DFT results

According to GGA-PBEsol, Ti3Mo3C4Si2 (P3m1) has a volume of 11.7 Å³ per atom.
According to HSE06@PBE, AlB2N2P (Cm) has a calculated band gap of 1.62 eV.
At the PBE+D4 level, In2Cd (I4/mmm, #139) shows a density of states within about 0.2 eV of the Fermi level of 0.426 states/eV per atom.
At the PBE+D3(BJ) level, WMoS4 (P-3m1, #164) (under biaxial strain of +1.5% in the (0001) plane) shows an energy relative to the unstrained cell of 6.581 meV/atom and a mean in-plane stress, positive in tension of 4.170 GPa.
According to GGA-PBEsol, GaAlP2 (P-4m2, #115) has a bulk modulus of 86 GPa.
According to GGA-PBEsol, SnSi3Se8 (P-4, #81) has a volume of 26.8 Å³ per atom.
According to SevenNet-0 (machine-learned potential), Zn2SnGeO6 (R3, #146) (under biaxial strain of +2% in the (0001) plane) has an energy relative to the unstrained cell of 9.315 meV/atom and a mean in-plane stress, positive in tension of 6.750 GPa.
At the GW (G0W0 from LDA) level, muriate of potash (external pressure of 4 GPa) shows a calculated smallest direct gap of 8.574 eV. In the lab, KCl (Fm-3m) at ambient pressure shows a band gap of 8.7 eV (single crystal, direct).
According to PET-MAD-S 1.6 (machine-learned potential), Cu6TeSe5 (P3m1, #156) (under biaxial strain of +1% in the (0001) plane) has a volume of 20.8 Å³ per atom.
At the GGA-PBE level, PbZrO3 (P4mm) (-1.5% biaxial strain in the (100) plane) shows a volume of 14.7 Å³ per atom. As measured, unstrained PbZrO3 (Pbam) has a volume of 14.25 Å³/atom (300 K, diffraction).
According to HSE06@PBE, BaPt2S3 (P41212, #92) (under biaxial strain of +1.6% in the (001) plane) has a calculated band gap of 1.97 eV.
At the GGA-PBEsol level, Sn2Si5Ge7 (Imm2, #44) (Imm2-ordered, unlike-pair fraction 43%) (remark: doubtful: the gap is so narrow that the bands may be crossed or inverted) shows a calculated band gap of 0.13 eV.
At the PET-MAD-S 1.6 (machine-learned potential) level, Pb3TiF10 (Pmmm) (remark: without LO-TO splitting) shows a top optical phonon of 515 cm⁻¹.
At the GGA-PBE level, Zn2SeTe (P3m1) (-0.75% biaxial strain in the (11-20) plane) shows a strain normal to the (11-20) plane of 0.589 %.
At the GGA-PBEsol level, Y3In2Al3N8 (Cm) shows a mean distance from the In site to its 6 nearest neighbours of 2.333 Å.
According to r2SCAN meta-GGA, SnSi3C4 (P-43m, #215) (external pressure of 4 GPa) has a calculated smallest direct gap of 2.110 eV.